When unstrained BaTiO3 (P4mm) is measured, the smallest direct gap is 3.05 eV (298 K, optical absorption). When rhombohedral barium metatitanate (space group No. 160) (uniaxial strain ε = +1.5% along [11-20]) is calculated with Hartree-Fock, the computed smallest valence-to-conduction band gap at the same k-point is 13.02 eV.
When Ti6C3N2 (space group C2/m) is calculated with PBEsol+DMFT, the computed band-gap energy is 0.0 eV.
When SrCuGe (space group No. 194) is calculated with GGA-PBEsol, the intrinsic resistivity at 300 K is 30 uOhm cm.
When InGaAl2N4 (space group I-42m) (+1.2% biaxial strain in the (001) plane) is calculated with HSE03, the computed smallest valence-to-conduction band gap at the same k-point is 2.877 eV.
We ran r²SCAN on HfFe5 (space group No. 216) (pressure: 7.5 GPa) and found that its total magnetic moment per atom is 1.9 Bohr magnetons per atom.
When ilmenite-type lithium metatantalate (space group No. 148) is calculated with r²SCAN, the lowest q = 0 optical phonon frequency ν_opt (minus sign if imaginary) is 119.8 cm-1.
We ran r²SCAN on ilmenite lithium metaniobate (+2% (11-20) biaxial strain, out-of-plane dimension fixed) and found that its lowest q = 0 optical phonon frequency ν_opt (minus sign if imaginary) is 130.3 cm-1.
In experiments on unstrained SiC (3C (zinc blende), F-43m), the highest zone-centre phonon is 797.5 cm⁻¹ (292 K, FTIR reflectance). When 3C-SiC (space group F-43m) (+2.25% shear strain between [110] and [001]) is calculated with r2SCAN+D4 (remark: without LO-TO splitting), the ω_max(Γ) is 817 cm-1.